With GFN1-xTB (tight binding), we obtain for WNbS₂Se₂ (No. 156) (-1.6% biaxial strain in the (0001) plane) a DOS within ~0.2 eV of EF of 0.751 states/eV per atom, an elastic strain energy of 4.547 meV per atom and a mean biaxial stress (tension positive) of -2.834 GPa.
With rev-vdW-DF2, we obtain for Ti2ZrS3Se3 (P3m1) (+4.5% uniaxial strain along [1-100]) (remark: doubtful) a DOS within ~0.2 eV of EF of 0.206 states/eV per atom.
When SrRuO3 (Pnma) is measured, the ordered moment is 1.4 μB (for Ru, neutron powder diffraction). Calculations on cubic SrRuO3 (Pm-3m) with r2SCAN+rVV10 yield a DOS within ~0.2 eV of EF of 0.240 states/eV per atom, a degree of spin polarisation around EF of -58.45 % and a max. atomic spin moment ms of 1.636 Bohr magnetons.
Calculations on MnIr (No. 221) (on the lattice of IrAl) with PBEsol yield a DOS within ~0.2 eV of EF of 0.835 states/eV per atom, a mean carrier speed at the Fermi energy of 3.442 10⁵ m/s, a degree of spin polarisation around EF of 75.66 %, a max. atomic spin moment ms of 3.214 Bohr magnetons, a ħω_p (directional average) of 5.502 eV and a product of resistivity and electron mean free path, averaged over directions of 8.024 10⁻¹⁶ Ω m².
With WC, we obtain for CrNiSe2 (P-3m1) (-0.8% uniaxial strain along [1-100]) a DOS within ~0.2 eV of EF of 0.584 states/eV per atom, a degree of spin polarisation around EF of 51.86 % and a max. atomic spin moment ms of 2.807 Bohr magnetons.
With PBEsol, we obtain for Ti₄ZrN₅ (No. 166) (+1% uniaxial strain along [0001]) a DOS within ~0.2 eV of EF of 0.409 states/eV per atom, an elastic strain energy of 1.136 meV per atom and a uniaxial stress (tension positive) of 3.845 GPa.
Calculations on TiZrGe₂Si₂ (No. 22) with r2SCAN yield a DOS within ~0.2 eV of EF of 0.325 states/eV per atom.
Calculations on CsCl-type CdNd (+2% biaxial strain in the (110) plane, other dimensions held) with LAK yield a DOS within ~0.2 eV of EF of 2.665 states/eV per atom, a mean carrier speed at the Fermi energy of 1.618 10⁵ m/s, a degree of spin polarisation around EF of 74.93 %, a max. atomic spin moment ms of 3.337 Bohr magnetons, an elastic strain energy of -1.393 meV per atom and a mean biaxial stress (tension positive) of 1.389 GPa.